DFT results

r2SCAN meta-GGA gives AsF6K [R-3, no. 148] an average volume per atom of 15.1 A^3/atom. Experiment gives AsF6K (R-3m) a volume of 14.11 Å³/atom (diffraction).
r2SCAN+rVV10 predicts that Cl4OOsTl [C2/m, no. 12] ((100) biaxial strain, ε = +3%) has a computed energy band gap of 0.00 eV.